DFT results

1. AgAsSe2 (space group #166): r2SCANh formation energy -0.07 eV/atom [observed: AgAsSe2 (phase not stated): formation enthalpy -54.4 kJ/mol (298 K, EMF)]
2. ZnInAsTe (space group R3m): HSE06 formation energy -0.47 eV/atom
3. TmP5 (space group P21/m): HSE06 (remark: 4f levels left out) calculated least direct gap 1.29 eV, calculated band gap with spin-orbit coupling 0.65 eV
4. BaGaBi2 (space group #15), neutral Ga vacancy (VGa), Ga-rich: r2SCAN+rVV10 formation energy 0.27 eV
5. LiSrAs (space group Pnma): r2SCAN bulk modulus 42 GPa
6. rock-salt lanthanum antimonide: r2SCAN+rVV10 formation energy -1.52 eV/atom [observed: formation enthalpy -261.1 kJ/mol (300 K, direct-reaction isoperibol calorimetry)]
7. Ni3Pt7(11-2) slab (space group #12): RPBE adsorption energy of whole N2 in RPBE -0.08 eV
8. Sr2Rh2Si (space group #15): r2SCAN volume 22.6 Å³/atom
9. Sn3Te4 (space group #166), scheme: MBD-FI, parts: layers: HSE06+TS (on r2SCAN+rVV10's structures) exfoliation energy in HSE06+TS 21.1 meV/Å²
10. ZrNiZn5 (space group #123): r2SCAN shear modulus 55 GPa, Young's modulus 142 GPa
11. tristrontium tungstate (Sr3WO6) (space group #14), gap: HSE06, wavelength: 589, thickness: 500: r2SCAN with independent particles and HSE06's gap, at long wavelengths long-wave refractive index by independent particles 1.98, long-wave birefringence by independent particles 0.019
12. tricalcium aluminate (Ca3Al2O6) (space group #139): HSE06 calculated least direct gap 4.41 eV, density 3.55 g/cm³, energy above competing phases 54 meV/atom [observed: Ca3Al2O6 (cubic, Pa-3): density 3.038 g/cm³ (298 K)]
13. vanadium sesquioxide (V2O3) (space group #73): r2SCAN+U calculated least direct gap 0.93 eV [observed: V2O3 (monoclinic, C2/c): optical gap 0.66 eV (low-temperature insulating phase)]
14. Mn3Ga4 (space group #12): r2SCAN (remark: the magnetic order is undecided) magnetic moment 0.00 μB/atom
15. Cu4HfTe4 (space group P-43m): HSE06 calculated band gap 2.17 eV
16. 12R-Rb2LiFeF6(01-12) slab (space group #166): r2SCAN+U ionization potential 6.23 eV